Simulation summary

Sr₂CuO₂Br₂ (#139), +1.2% biaxial strain in the (100) plane by PBE+D3(BJ) => density of states within about 0.2 eV of the Fermi level 0.133 states/eV per atom, energy relative to the unstrained cell 1.124 meV/atom, mean in-plane stress, positive in tension 0.923 GPa
θ-Al2Cu (I4/mcm) by r2SCAN => density of states within about 0.2 eV of the Fermi level 0.324 states/eV per atom
KLaHf₂O₆ (#38), at 4 GPa by SevenNet-l3i5 (machine-learned potential) => volume 14 Å³/atom
MnPtGa₂ (#225), on the lattice of MnCoGa2 by LDA => net moment 0.0 μB/atom
Rb₂AuGaBr₆ (#225) by PBEsol => density 5.067 g/cm³, mean distance to the nearest neighbour 2.838 Å, lattice constant a 10.63 Å, mean distance from the Br site to its first shell of neighbours 2.590 Å
hexagonal lithium iodate, -1% biaxial strain in the (0001) plane by MACE-MPA-0+D3(BJ) (machine-learned potential) => energy relative to the unstrained cell 1.051 meV/atom, mean in-plane stress, positive in tension -1.322 GPa
Ge4S2SeTe (Pm) by GW (G₀W₀@PBE) => calculated smallest direct gap 1.033 eV
ordered HgS₀.₅Se₀.₅ (#156), +2.4% biaxial strain in the (0001) plane, other dimensions held by HSE06 => calculated band gap 0.0 eV
Ti₃MoN₂ (#5) by PBE => density of states within about 0.4 eV of the Fermi level 0.679 states/eV per atom
Mn3SnC (Pm-3m), -2.4% biaxial strain in the (111) plane by PBEsol => lattice constant a 3.808 Å, density 8.902 g/cm³, mean distance to the nearest neighbour 2.053 Å, shortest distance from Mn to its first shell of neighbours 1.904 Å, longest distance from Mn to its first shell of neighbours 1.904 Å, strain normal to the (111) plane 2.042 %; vs measured: unstrained Mn3SnC (cubic antiperovskite, Pm-3m): a = 3.997 Å (300 K, powder XRD)
Rb₂PbCuBr₆ (#225), on the lattice of Cs2PbCuBr6 by PBEsol => calculated band gap 0.0 eV
Ti₅Al₂C₃ MAX phase, +1% biaxial strain in the (0001) plane by LDA => lattice constant a 3.053 Å, lattice constant c 47.50 Å, density 4.278 g/cm³, mean distance to the nearest neighbour 2.233 Å, shortest distance from C to its first shell of neighbours 2.051 Å, longest distance from C to its first shell of neighbours 2.171 Å; vs measured: unstrained Ti5Al2C3 (R-3m): a = 3.064, c = 48.23 Å (powder, X-ray diffraction)
Sr₂NiIn₂O₆ (#64) by PBE+U => energy of formation -2.1 eV/atom
tetratin triphosphide (#166), -0.75% uniaxial strain along [11-20] by rev-vdW-DF2 => density of states within about 0.2 eV of the Fermi level 0.307 states/eV per atom, energy relative to the unstrained cell 0.332 meV/atom, uniaxial stress, positive in tension -0.630 GPa
W₂MoReSe₈ (#156), at 2 GPa by PBE+D3(BJ) => net moment 0.0 μB/atom
CoHgAsBr (#156) by PBEsol (remark: doubtful) => density of states within about 0.2 eV of the Fermi level 0.402 states/eV per atom
ordered Mg₀.₈Zn₀.₂O (#139) by PBEsol => hole mass (harmonic mean over directions) 0.831 m_e
BaSnNb₂O₆ (#123) by LAK => calculated band gap 0.0 eV
LaMnRuSi₂ (#119) by PBEsol => net moment 0.5 μB/atom
Cs₂AuScCl₆ (#31), at 4 GPa by PBE => volume 27 Å³/atom
HgSnSeTe (Ima2), on the lattice of CdSnSeTe by r2SCAN => mean distance to the nearest neighbour 2.843 Å, mean distance from the Hg site to its 4 nearest neighbours 2.831 Å
Bi6TeSe5 (P3m1) by GFN1-xTB (tight binding) => volume 27 Å³/atom
ordered W₀.₅Mo₀.₅O₃ (#25), +2.25% shear strain between [010] and [100] by SevenNet-l3i5 (machine-learned potential) => energy relative to the unstrained cell 1.354 meV/atom, shear stress 1.326 GPa
Ba₂TaHfO₆ (#123) by PBEsol => density of states within about 0.2 eV of the Fermi level 0.197 states/eV per atom
elemental silicon-II by LDA => volume 15 Å³/atom; vs measured: Si (Fd-3m): volume = 20.02 Å³/atom (diffraction)
GST-124, 2D form, +2% uniaxial strain along a shortest lattice vector by revPBE+SOC => calculated band gap 0.5 eV
ScAl₂N₃ (#156) by MACE-MPA-0+D3(BJ) (machine-learned potential) => volume 12 Å³/atom
Ba₂SiVS₆ (#164), on the lattice of Ba2TiVS6 by LDA => net moment 0.1 μB/atom
HfZrN2 (P4/nmm), -1% biaxial strain in the (001) plane by PBE => density of states within about 0.2 eV of the Fermi level 0.307 states/eV per atom, energy relative to the unstrained cell 4.757 meV/atom, mean in-plane stress, positive in tension -6.573 GPa
GdYAs₂ (#166) by PET-OMat-S (machine-learned potential) => energy of formation -1.6 eV/atom
calcite-type ferric borate, +1.6% uniaxial strain along [0001] by MACE-MPA-0 (machine-learned potential) (remark: not the ground state) => energy relative to the unstrained cell 1.346 meV/atom, uniaxial stress, positive in tension 2.862 GPa
ZnGeN2 (R3m), +1.6% biaxial strain in the (0001) plane by PW91 (remark: without LO-TO splitting) => top optical phonon 716 cm-1; vs measured: unstrained ZnGeN2 (Pna21): highest zone-centre phonon = 785.9 cm⁻¹ (single crystal, polarized micro-Raman)